Formula  Space group  Case  Theory  Remark  Result  experiment
TaNb<sub>2</sub>Mo<sub>3</sub> (001)  Pmma, No. 51  9.6-Å-thick slab  HSE12s+SOC  -  work function Φ 3.7 eV  -
Ge<sub>2</sub>Si (101)  I4<sub>1</sub>/amd, No. 141  hydrogen-terminated film, 11.6 Å thick  DFT-r2SCAN  -  ionization potential (IP) 4.5 eV  -
Au3Cu  Pm-3m  Cd substituting for Cu, 1 in 8  DFT-r2SCAN  -  substitutional energy -0.5 eV  -
Y2PdAuAl4  Amm2  -  PET-MAD-S 1.6 (machine-learned potential)  -  lowest ω<sub>opt</sub>(Γ) (< 0 if imaginary) 91.09 cm-1  -
HfSnSSe<sub>3</sub>  -  neutral antisite S on the Sn sublattice in a sheet, simulation box of 24 atoms  DFT-HSE06  doubtful  electron affinity (EA) 5.1 eV  -
Cs<sub>3</sub>Bi<sub>2</sub>Br<sub>9</sub>  P-3m1, No. 164  -  DFT-HSE06  -  calculated largest energy gap near the Fermi level 3.245 eV; calculated E<sub>LUMO</sub> − E<sub>HOMO</sub> 3.245 eV  optical gap 2.58 eV (layered vacancy-ordered triple perovskite, powder, 300 K, diffuse reflectance)
Cs<sub>2</sub>MnCl<sub>4</sub>  C2/m, No. 12  -  DFT-HSE06  -  calculated largest energy gap near the Fermi level 5.360 eV; calculated E<sub>LUMO</sub> − E<sub>HOMO</sub> 5.360 eV; maximum spin magnetic moment on a single atom 4.542 μ_B  Cs2MnCl4 (α (low-temperature, K2NiF4 type), I4/mmm): ordered moment 4.9 μB (for Mn, 4.2 K, neutron diffraction)
SrTaIr  P4/nmm  (100) surface, 11.3 Å film  DFT-PBEsol  -  electronic DOS in a window of about ±0.2 eV centered on the Fermi energy 1.046 states/eV per atom  -
Nb<sub>8</sub>Mo<sub>6</sub>FeNi  Fmmm, No. 69  -  DFT-r2SCAN  doubtful: it includes the strain energy of another functional's geometry  E<sub>f</sub> -0.1 eV atom⁻¹  -
Ta<sub>5</sub>Nb<sub>5</sub>C<sub>2</sub>N<sub>3</sub>  P3m1, No. 156  -  SevenNet-l3i5 (machine-learned potential)  -  E<sub>f</sub> -0.7 eV atom⁻¹  -
CoGeO3  C2/c  Ga substituting for Ge, 1 in 8  r²SCAN0  -  calculated E<sub>LUMO</sub> − E<sub>HOMO</sub> 2.038 eV; total magnetization of the cell 25 μ_B; maximum spin magnetic moment on a single atom 3.235 μ_B  -
Ba<sub>3</sub>SrAg  Pm-3m, No. 221  -  DFT-HSE06  doubtful: it includes the strain energy of another functional's geometry  E<sub>f</sub> -0.1 eV atom⁻¹  -
cubic BAs  F-43m  P substituting for B, 1 in 27  DFT-HSE06  doubtful: it includes the strain energy of another functional's geometry  substitutional energy 4.0 eV  -
La2Pt3AgSi4  P-4m2  -  DFT-r2SCAN  -  E<sub>f</sub> -1.0 eV atom⁻¹  -
K2NiF4-type Ba<sub>2</sub>SnO<sub>4</sub>  -  substitutional Re impurity at the Sn site, 1/5 substitution  DD-PBE0  doubtful: differences from other cells or methods may come from unequal k-meshes, smearings or other settings  maximum spin magnetic moment on a single atom 1.749 μ_B  -
Zn2AlInN2O2  Pc  -  mBJ  -  onset energy of strong light absorption (abs. coeff. 10/μm) 3.825 eV; reflectance (589 nm) 12.38 %; real part of the complex refractive index at 589 nm 2.086; extinction coefficient k at 589 nm 0.001; real part of the complex refractive index at 193 nm 2.179; extinction coefficient k at 193 nm 0.614  -
Ba3SrPt3  R-3  (11-20) surface, 9.3 Å film  r²SCAN+SOC  -  work function Φ 2.3 eV  -
Hf<sub>4</sub>ZrS<sub>10</sub>  P-3m1, No. 164  substitutional vanadium impurity at the Hf site (site 1 of 2), 1/12 substitution  r²SCAN+D3(BJ)  -  total magnetization of the cell 1 μ_B; maximum spin magnetic moment on a single atom 1.197 μ_B  -
Ta<sub>3</sub>NbV  C2/m, No. 12  -  DFT-r2SCAN  -  electronic DOS in a window of about ±0.2 eV centered on the Fermi energy 1.389 states/eV per atom  -
MoAl<sub>4</sub>  Cm, No. 8  substitutional Bi impurity at the Mo site (11-fold site), 1/6 substitution  DFT-r2SCAN  -  electronic DOS in a window of about ±0.4 eV centered on the Fermi energy 0.299 states/eV per atom  -
Pb<sub>6</sub>S<sub>2</sub>Se<sub>3</sub>Te  P3m1, No. 156  neutral Pb vacancy (site 6 of 6), simulation box of 36 atoms  HSEsol  -  calculated largest energy gap near the Fermi level 0.934 eV  -
Cd<sub>3</sub>Hg<sub>3</sub>S<sub>4</sub>Se<sub>2</sub>  P3m1, No. 156  neutral Se vacancy (next to 4 Hg), simulation box of 36 atoms  DFT-HSE06  doubtful  calculated largest energy gap near the Fermi level 1.402 eV  -
Ti<sub>2</sub>Ga  Cmcm, No. 63  substitutional Hf impurity at the Ti site (next to 6 Ga and 6 Ti), 4.17% Hf doping  DFT-PBEsol  -  electronic DOS in a window of about ±0.4 eV centered on the Fermi energy 1.040 states/eV per atom  -
Cs<sub>2</sub>Rb<sub>2</sub>HgBi<sub>2</sub>  R-3m, No. 166  substitutional Sn impurity at the Bi site, 1/8 substitution  r²SCAN+D3(BJ)-ATM  -  calculated largest energy gap near the Fermi level 0.333 eV; calculated E<sub>LUMO</sub> − E<sub>HOMO</sub> 0.000 eV  -
MgIr<sub>8</sub>  -  film with its surfaces parallel to the (110) planes, ~12 Å thick ({100} of the parent cubic lattice), outermost Ir replaced by Ru  DFT-r2SCAN  -  electronic DOS in a window of about ±0.2 eV centered on the Fermi energy 1.243 states/eV per atom  -
PuOsB<sub>4</sub> (010)  Cmmm, No. 65  4.7-Å-thick slab  DFT-PBEsol  not the ground state  net spin moment 0.7 μ_B/atom  -
Ti<sub>2</sub>Ni  -  film with its surfaces parallel to the (101) planes, ~14 Å thick ({310} of the parent cubic lattice), outermost Ti replaced by Sc  vdW-DF3-opt2  -  electronic DOS in a window of about ±0.2 eV centered on the Fermi energy 0.928 states/eV per atom  -
LiAg<sub>5</sub>Sc<sub>2</sub>Bi<sub>4</sub>  C2/m, No. 12  -  PET-MAD-S 1.6 (machine-learned potential)  -  volume per atom 23 Å³ per atom  -
NiAuCu<sub>2</sub>Zn<sub>4</sub>  R-3m, No. 166  neutral antisite Au on the Ni sublattice, simulation box of 32 atoms  SG4  -  electronic DOS in a window of about ±0.4 eV centered on the Fermi energy 0.281 states/eV per atom  -
HfZrIr<sub>2</sub>Ni<sub>2</sub>  Pm, No. 6  -  PET-OMat-S (machine-learned potential)  -  E<sub>mix</sub> (ref. HfIrNi and ZrIrNi, both Cmcm) 0.424 meV/atom  -
Sr<sub>6</sub>N<sub>2</sub>BiSb  Fm-3m, No. 225  neutral N vacancy, 30-atom host supercell, chemical potentials taken from the elemental phases  DFT-PBEsol  -  E<sub>f</sub> 2.6 eV  -
Ga<sub>8</sub>Se<sub>3</sub>S<sub>5</sub>  P3m1, No. 156  neutral antisite Se on the S sublattice (site 3 of 5), 48-atom host supercell, chemical potentials taken from the elemental phases  r²SCAN-L  doubtful: it includes the strain energy of another functional's geometry  E<sub>f</sub> 0.2 eV  -